* (010) K2Li2HfSe4 surface (#12), 6.0-Å-thick slab: DFT-r2SCAN theoretical smallest direct gap 0.857 eV
* (100) Rb2TiCl4Br2 surface (#139), 3.6-Å-thick slab: DFT-HSE06 surface energy 0.09 J/m2
* YH6Cu3O6Cl3 (#164), substitutional Se on the Cl site (14-fold site), 1 out of 6: DFT-r2SCAN (remark: not the ground state) lattice constant a 6.767 Å, lattice constant c 5.694 Å, mean distance from the doped site to its 14 nearest neighbours 2.906 Å, change in volume per atom 2.057 %
* Y4AsSe3 (#139), substitutional Zr on the Y site (next to 2 As and 4 Se), 1 out of 16: SevenNet-0 (machine-learned potential) substitution energy 1.53 eV
* Co2FeAl (Fm-3m), Ge substituting for Al, 1 in 8: DFT (LDA) (remark: doubtful: it includes the strain energy of another functional's geometry) substitution energy 0.50 eV
* Pt3O4 (#223): DFT-r2SCAN lattice constant a 5.606 Å, density 12.24 g/cm³, mean distance to the nearest neighbour 1.982 Å, mean distance from O to its 3 nearest neighbours 1.982 Å; vs observed: a = 5.585 Å; Pt3O4 (cubic): density 12.3 g/cm³
* MnFePd2Ni4 (#6), substitutional Pt on the Pd site (site 2 of 4), 25% Pt doping: DFT (LDA) density of states within about 0.4 eV of the Fermi level 1.004 states/eV per atom, spin polarisation near the Fermi level -13.28 %, net spin moment of the cell 18.45 μB, largest spin moment on one atom 3.449 μB
* ScRhCuAl (#216): DFT-PBEsol elastic constant C44 68.54 GPa, Poisson's ratio (Hill average) 0.346, longitudinal speed of sound in a polycrystal 5.590 km/s, transverse speed of sound in a polycrystal 2.712 km/s, elastic Debye temperature 370.9 K
* (010) double perovskite La2NiTiO6 surface, 5.5-Å-thick slab: DFT-HSE06 theoretical band gap 3.89 eV
* SiC, substitutional P on the Si site in a sheet, 2.78% P doping: WC ionization energy 3.13 eV
* (111) PdIn2 surface (#225), 7.3-Å-thick slab: DFT-HSE06 (remark: doubtful) work function 4.10 eV
* Fr2ScTlBr6 (#225), substitutional I on the Br site, 1 out of 24: DFT-HSE06 theoretical widest gap near the Fermi level 3.975 eV, theoretical gap between filled and empty levels 3.975 eV